Calculated properties

Nb3AlN4 (space group P-6m2) | PET-OMat-S (machine-learned potential) (remark: without LO-TO splitting) | highest zone-center phonon 700 cm⁻¹
Hg2La (space group P6/mmm), biaxially strained by -3% in the (0001) plane, cell otherwise fixed | r2SCAN (remark: without LO-TO splitting) | highest zone-center phonon 141 cm⁻¹
TaMnP2 (space group P-3m1) | MACE-MPA-0 (machine-learned potential) (remark: without LO-TO splitting) | highest zone-center phonon 307 cm⁻¹
IrHf3Si4 (space group Pm) | PET-OMat-S (machine-learned potential) (remark: without LO-TO splitting) | highest zone-center phonon 412 cm⁻¹
Ir4GeSi (space group P-6m2) | PET-OMat-S (machine-learned potential) (remark: without LO-TO splitting) | highest zone-center phonon 309 cm⁻¹
wurtzite gallium(III) phosphide (space group P63mc), +1% [1-100] uniaxial strain | PBEsol (remark: without LO-TO splitting) | highest zone-center phonon 365 cm⁻¹; vs experimental value: unstrained GaP (zincblende, F-43m): highest zone-centre phonon = 365 cm⁻¹ (quoted experimental phonon frequency)
Ge3Si3N8 (space group C2) | PET-OMat-S+D3(BJ) (machine-learned potential) (remark: without LO-TO splitting) | highest zone-center phonon 913 cm⁻¹
hcp platinum, biaxially strained by +1.5% in the (0001) plane | PBEsol (remark: without LO-TO splitting) | highest zone-center phonon 184 cm⁻¹
HgCd5Te6 (space group P3m1) | Stillinger-Weber (force field) (remark: without LO-TO splitting) | highest zone-center phonon 203 cm⁻¹
B2 ruthenium aluminide (space group Pm-3m), +2.4% [110] uniaxial strain | PBE (remark: without LO-TO splitting) | highest zone-center phonon 319 cm⁻¹
Ru6CN2 (space group P312) | SevenNet-0 (machine-learned potential) (remark: doubtful: it relaxed to a cell whose proportions differ from the given one's by over 8%; without LO-TO splitting) | highest zone-center phonon 321 cm⁻¹
AgSi3 (space group P-6m2) | PBE (remark: without LO-TO splitting) | highest zone-center phonon 210 cm⁻¹
ScAlO3 (scandium aluminate) (space group R3c), P = 6 GPa | rigid-ion Morse (force field) (remark: without LO-TO splitting) | highest zone-center phonon 855 cm⁻¹
defect chalcopyrite cadmium gallium telluride | PBE (remark: without LO-TO splitting) | highest zone-center phonon 202 cm⁻¹; vs experimental value: highest zone-centre phonon = 234 cm⁻¹ (Raman scattering)
cubic perovskite LAO | PBEsol (remark: without LO-TO splitting) | highest zone-center phonon 677 cm⁻¹
TiSiO4 (titanium orthosilicate) (space group C2) | rigid-ion Morse (force field) (remark: without LO-TO splitting) | highest zone-center phonon 1066 cm⁻¹
vacancy-ordered double perovskite cesium hexachlorotitanate, P = 4.5 GPa | PBEsol (remark: without LO-TO splitting) | highest zone-center phonon 344 cm⁻¹
WMoTe4, sheet, +1.6% biaxial strain in its plane | r2SCAN (remark: without LO-TO splitting) | highest zone-center phonon 280 cm⁻¹
ZrNbN2 (space group P-6m2), +1.5% uniaxial strain along [11-20] | PET-OMat-S (machine-learned potential) (remark: without LO-TO splitting) | highest zone-center phonon 629 cm⁻¹
NbSi (space group Cmmm) | LDA (remark: without LO-TO splitting) | highest zone-center phonon 410 cm⁻¹
Sn2Cu5Ag (space group Pm) | PET-MAD-S 1.6 (machine-learned potential) (remark: without LO-TO splitting) | highest zone-center phonon 201 cm⁻¹
trigonal Se (space group P3221), -1.2% biaxial strain in the (0001) plane | MACE-MPA-0+D3(BJ) (machine-learned potential) (remark: doubtful: it relaxed to a cell whose proportions differ from the given one's by over 8%; without LO-TO splitting) | highest zone-center phonon 201 cm⁻¹; vs experimental value: unstrained Se (chain-structured selenium, P3121): highest zone-centre phonon = 236 cm⁻¹ (powder, Raman spectroscopy)
CuAu-ordered GaInSb2 | PBE (remark: without LO-TO splitting) | highest zone-center phonon 194 cm⁻¹
CuAu-I-type Ga2SbAs, biaxially strained by +0.75% in the (100) plane | PET-OMAD-S+D3(BJ) (machine-learned potential) (remark: without LO-TO splitting) | highest zone-center phonon 246 cm⁻¹
ScH2F (space group P4/mmm) | PBE (remark: without LO-TO splitting) | highest zone-center phonon 1463 cm⁻¹
rocksalt lanthanum antimonide (space group Fm-3m), biaxially strained by +2% in the (001) plane, cell otherwise fixed | PET-OMat-S (machine-learned potential) (remark: without LO-TO splitting) | highest zone-center phonon 112 cm⁻¹
SnPbP2 (space group R3m), biaxially strained by +1.5% in the (0001) plane | PET-MAD-S 1.6+D3(BJ) (machine-learned potential) (remark: without LO-TO splitting) | highest zone-center phonon 369 cm⁻¹
ZnMgO2 (space group Pmc21), +2% [100] uniaxial strain | r2SCAN (remark: without LO-TO splitting) | highest zone-center phonon 554 cm⁻¹
alpha-quartz silicon dioxide, biaxially strained by -2% in the (0001) plane | non-SCC DFTB (tight binding) (remark: without LO-TO splitting) | highest zone-center phonon 1170 cm⁻¹; vs experimental value: unstrained SiO2 (P3221): highest zone-centre phonon = 1157 cm⁻¹ (1.5 K, infrared reflectivity fit)
Ca2Sr2As2O (space group Imm2), lattice parameters set to Sr2Ca2Sb2O values | SevenNet-0 (machine-learned potential) (remark: without LO-TO splitting) | highest zone-center phonon 302 cm⁻¹
Al4SbAs3 (space group P-43m) | PBEsol (remark: without LO-TO splitting) | highest zone-center phonon 380 cm⁻¹
Pd2CaAs2 (space group I4/mmm), biaxially strained by -3% in the (001) plane | r2SCAN (remark: without LO-TO splitting) | highest zone-center phonon 241 cm⁻¹